Computed values

* monoclinic Ti3ZrO8 (space group Pm, no. 6): HSE06 calculated band-gap energy 4.35 eV
* tetragonal barium copper sulfur fluoride (space group P4/nmm, no. 129), at the lattice parameters of BaCuSeF: r2SCAN calculated band-gap energy 1.78 eV; vs experiment: BaCuSF (P4/nmm): band gap 3.2 eV (298 K, bulk sample, undoped)
* CuPt-ordered In2PAs (space group R3m, no. 160), (10-10) plane strained biaxially by +1.5%: HSE06 calculated band-gap energy 0.58 eV
* cubic perovskite calcium stannate (space group Pm-3m, no. 221): GLLB-SC calculated band-gap energy 3.54 eV; vs experiment: CaSnO3 (orthorhombic perovskite): band gap 4.4 eV
* trigonal GeSi2 (space group P-3m1, no. 164): GW (G₀W₀@PBE) calculated band-gap energy 0.83 eV
* rhombohedral magnesium silicon nitride (space group R3m, no. 160): AM05 calculated band-gap energy 1.45 eV; vs experiment: MgSiN2 (Pna21): band gap 5.6 eV (X-ray emission and absorption)
* SiGe (space group Pmma): GW (G₀W₀@PBE) calculated band-gap energy 0.80 eV; vs experiment: Si0.5Ge0.5 (alloy, amorphous): optical gap 1.45 eV (film, hydrogenated a-Si,Ge:H, about 50 at.% Ge, glow discharge, Tauc plot)
* hexagonal MoWN2 (space group P-6m2, no. 187), (0001) plane strained biaxially by +1.2%: PBEsol calculated band-gap energy 0.00 eV
* HfPtSe3Te (space group P3m1), -1% biaxial strain in the (0001) plane: optB88-vdW (remark: doubtful: so small a gap may close between the k-points) calculated band-gap energy 0.07 eV
* KScF4 (space group I-4m2), on the lattice of KGaF4: PBE+SOC calculated band-gap energy 6.37 eV
* antifluorite Li2S (space group Fm-3m): MS2 calculated band-gap energy 3.87 eV
* hcp magnesium, (11-20) plane strained biaxially by -2.4%: PBEsol calculated band-gap energy 0.00 eV; vs experiment: unstrained Mg (P63/mmc): band gap 0 eV (a metal, no gap)
* trigonal magnesium arsenide, (10-10) plane strained biaxially by +1%: GW (G₀W₀@PBE) (remark: doubtful: the k-points may have missed a band edge, or a crossing of bands) calculated band-gap energy 1.33 eV; vs experiment: unstrained Mg3As2 (cubic, Ia-3): band gap 2.6 eV
* monoclinic Ni3Pd (space group C2/m, no. 12), uniaxial strain ∥ [001]: +1.6%: revPBE calculated band-gap energy 0.00 eV
* orthorhombic gold dioxide (space group Fmmm, no. 69), relaxed from Fmmm structure 1: r²SCAN+rVV10 calculated band-gap energy 0.00 eV
* K3NbO8 (space group I-42m): PBE0@PBE calculated band-gap energy 5.87 eV